How well do first-principles methods describe KNbO3 (Amm2)?

Electronic dielectric constant. Calculations give 5.551 with PBEsol, 4.956 with r2SCAN+D3(BJ)-ATM, 5.125 with PBE+D2, 4.979 with r2SCAN+D3(BJ), 4.6 with r2SCAN shifted to the HSE06 gap, 4.894 with r²SCAN, 5.386 with LDA, 4.54 with HSE06 and 5.137 with PBE. Experiment gives 4.69 and 4.5 (single crystal, at 1060 nm, square of refractive index at 1.06 um).

Formation energy. Calculations give -2.553 eV/atom with MS2, -2.729 eV/atom with SCAN, -2.652 eV/atom with HSE06, -2.448 eV/atom with SevenNet-l3i5 (machine-learned potential), -2.659 eV/atom with MACE-MPA-0+D3(BJ) (machine-learned potential), -2.549 eV/atom with PBE, -2.697 eV/atom with RPA@r2SCAN, -2.603 eV/atom with MACE-MPA-0 (machine-learned potential), -2.646 eV/atom with PBEsol, -2.481 eV/atom with SevenNet-0 (machine-learned potential), -2.948 eV/atom with LDA, -2.777 eV/atom with r²SCAN, -2.832 eV/atom with r2SCAN+rVV10 and -2.782 eV/atom with r2SCANh. Experiment gives -1336 kJ/mol, or -2.769 eV/atom (formation enthalpy, orthorhombic perovskite, powder, 298 K, oxide melt solution calorimetry with thermochemical cycle).

Density. Calculations give 4.614 g/cm³ with HSE06, 4.66 g/cm³ with PBEsol, 4.451 g/cm³ with PBE, 4.63 g/cm³ with r2SCANh, 4.65 g/cm³ with r2SCAN+rVV10 and 4.59 g/cm³ with r²SCAN. Experiment gives 4.617 g/cm³ (orthorhombic), 4.64 g/cm³ (298 K) and 4630 kg/m³, or 4.63 g/cm³ (single crystal).

Static dielectric constant. Calculations give 332.8 with PBE. In the lab it is 1000 (single crystal, component paired with r42).

Highest zone-center phonon (calculated without LO-TO splitting). Calculations give 574.4 cm⁻¹ with PBEsol, 598.3 cm⁻¹ with r2SCAN+D3(BJ)-ATM, 601.2 cm⁻¹ with SevenNet-l3i5 (machine-learned potential), 602.9 cm⁻¹ with r²SCAN, 604.9 cm⁻¹ with PBE and 575.4 cm⁻¹ with optB88-vdW. In the lab it is 600 cm⁻¹ (orthorhombic perovskite, ceramic, 300 K, Raman).